Calculated properties

Task: estimate the DFT-r2SCAN result for Au4Ag3Al (space group P4/mmm).
Answer: formation energy per atom -0.15 eV atom⁻¹

Task: estimate the DFT-HSE06 result for Pb_Sn (site 2 of 3) in CaNb₆Sn₆ (space group P6/mmm, no. 191) (on 1 of 18 sublattice sites).
Answer: D(E) averaged from about 0.4 eV below to about 0.4 eV above E_F 0.355 states/eV per atom

Task: estimate the DFT-PBEsol result for the (1 1 0) facet of FeMn₃Ni₂ (space group P4/mmm, no. 123) (6.0 Å thick film) (remark: doubtful).
Answer: computed electronic band gap 0.00 eV

Q: What does DFT-r2SCAN give for Y2Au3AgGa4 (space group P-4m2)?
A: The D(E) averaged from about 0.4 eV below to about 0.4 eV above E_F is 0.428 states/eV per atom.

Task: estimate the DFT-PBEsol result for LaScMn6Rh6P8 (space group P-6m2).
Answer: formation energy per atom -0.88 eV atom⁻¹

Task: estimate the DFT-r2SCAN result for Ag₄CdGe₂S₇ (space group Cc, no. 9).
Answer: cell parameter a 17.57 angstrom, unit-cell edge length b 6.835 angstrom, lattice parameter c 10.59 angstrom and conventional unit cell angle β 93.34 degrees
As measured, it has a = 17.436, b = 6.833, c = 10.535 Å (on the paper's own axes).

Q: What does DFT-HSE06 give for the (110) surface of CaMgY2 (space group P4/mmm) (10.6 Å film)?
A: The E_vac − E_F is 3.10 eV.

Task: estimate the DFT-HSE06 result for the (1 0 0) facet of Rh₂Y₂Zn (space group C2/c, no. 15) (14.3 Å thick film).
Answer: computed electronic band gap 0.00 eV